Q: What does PBEsol give for trigonal In₃AlGa₂P₆ (P31m, No. 157)?
A: The mean electron effective mass is 0.13 m_e.

Q: What does HSEsol give for orthorhombic CsPbBr₃ (+1% strain applied along the [100] axis)?
A: The calculated band gap is 3.7 eV.

Task: estimate the PET-OMat-S (machine-learned potential) result for MnNiAlSn (F-43m).
Answer: formation energy 0.1 eV/atom

Task: estimate the LAK result for 3C-GaP.
Answer: bulk modulus 80 GPa
In the lab, it shows a bulk modulus of 88 GPa (zincblende).

Q: What does MACE-MPA-0 (machine-learned potential) give for tetragonal Pb₂TiSnO₆ (P4mm, No. 99) (-3.6% strain applied along the [001] axis)?
A: The volume is 14 Å³/atom.

Task: estimate the PET-OMat-S+D3(BJ) (machine-learned potential) result for tetragonal ordered HgS₀.₅Se₀.₅ (P-4m2, No. 115).
Answer: volume 28 Å³/atom

Task: estimate the PBE+U result for tetragonal LaCo₂F₈ (I-42m, No. 121).
Answer: net magnetic moment 0.6 μB/atom

Task: estimate the MEAM (force field) result for orthorhombic MnFeCoNi (Pmm2, No. 25) (+1.6% strain applied along the [100] axis).
Answer: energy relative to the unstrained cell 1.530 meV/atom and uniaxial stress, positive in tension 2.598 GPa

Task: estimate the LDA result for orthorhombic CuAsTe (Pnma, No. 62).
Answer: density of states within about 0.4 eV of the Fermi level 0.210 states/eV per atom

Q: What does PBE give for hexagonal Ti₆SnSb (P-6m2, No. 187) (at a pressure of 7.5 GPa)?
A: The calculated band gap is 0.0 eV.

Q: What does PBE give for a 2D sheet of GeBi₂Te₄?
A: The lattice constant a is 4.345 Å, the mean distance to the nearest neighbour is 3.041 Å, the height between the outermost atoms is 11.35 Å, the shortest distance from Ge to its first shell of neighbours is 2.861 Å and the longest distance from Ge to its first shell of neighbours is 2.861 Å.

Task: estimate the SevenNet-l3i5+D3(BJ) (machine-learned potential) result for rutile TiO₂ (P4₂/mnm, No. 136).
Answer: volume 11 Å³/atom
Measurements on it find a volume of 10.41 Å³/atom (diffraction).

Task: estimate the PBEsol result for trigonal Ga₂AlAs₃ (P3m1, No. 156) (under biaxial strain of -2.25% in the (0001) plane, other dimensions fixed).
Answer: mean electron effective mass 0.07 m_e

Q: What does PBE give for rhombohedral SnSi₆C₇ (R3m, No. 160) (at a pressure of 8 GPa)?
A: The lattice constant a is 3.125 Å, the lattice constant c is 53.95 Å, the density is 4.054 g/cm³, the mean distance to the nearest neighbour is 1.883 Å, the shortest distance from Sn to its first shell of neighbours is 2.036 Å and the longest distance from Sn to its first shell of neighbours is 2.178 Å.

Task: estimate the MACE-MPA-0 (machine-learned potential) result for tetragonal Ge₃S₂Te (I4/mmm, No. 139).
Answer: volume 23 Å³/atom

Task: estimate the PBE result for orthorhombic RuCo₂NiSi₈ (Pmmm, No. 47).
Answer: density of states within about 0.4 eV of the Fermi level 0.344 states/eV per atom